Simulation summary

Crystal; Symmetry; Method; Lattice constant a [Å]; c-axis length [Å]; observed
zinc indium telluride (ZnIn2Te4); I-4; r2SCANh; 6.200; 12.455; a = 6.122, c = 12.24 Å (defect chalcopyrite, 298 K)
caesium nitrate (CsNO3); P31; r2SCAN0; 10.848; 7.682; a = 10.902, c = 7.74 Å (diffraction)